Calculated properties

MnRhCoSi [F-43m], -2% biaxial strain in the (001) plane | GGA-PBEsol | volume 11.8 Å³ per atom
Pb2SSe2Zn [Cmc2_1] | r²SCAN | volume 27.8 Å³ per atom
FSSm [P4/nmm] | SevenNet-l3i5 (machine-learned potential) | volume 17.5 Å³ per atom [experiment: volume 17.18 Å³/atom (diffraction)]
Sb2Sc3Te [C2/c] | GGA-PBEsol (remark: doubtful: it relaxed to a cell whose proportions differ from the given one's by over 8%) | volume 24.5 Å³ per atom
Zr2Co3Ni [R-3m], +0.75% biaxial strain in the (10-10) plane | EAM (force field) | volume 13.9 Å³ per atom
Au2FeIn [Pmmm], ε_[100] = +3%, uniaxial | HSE03 | volume 17.8 Å³ per atom
Al2AsB2N3 [P3m1] | rev-vdW-DF2 | volume 12.8 Å³ per atom
Sc2VPO8 [I-4m2], at 6 GPa | r²SCAN | volume 10.8 Å³ per atom
MgOSc2 [R-3m] | r²SCAN+rVV10 | volume 17.1 Å³ per atom
CoIn3Ni4 [P4/mmm] | GGA-PBEsol | volume 13.8 Å³ per atom
AlHg3Sn4 [Cmmm] | GGA-PBEsol | volume 24.0 Å³ per atom
RbTlSc2Se4 [P-6m2] | r²SCAN | volume 26.9 Å³ per atom
BiO6Pb2Ta [C2/m], -2% biaxial strain parallel to (100) | GGA-PBEsol | volume 14.5 Å³ per atom
Cl6GeMn2 [C2/m], all spins aligned parallel | rVV10 | volume 23.9 Å³ per atom
ClO4Sc2Sm [P4/mmm] | SOGGA | volume 14.9 Å³ per atom
Hf2S2Se4Sn [P3m1], at 3 GPa | r²SCAN+D3(BJ) | volume 22.7 Å³ per atom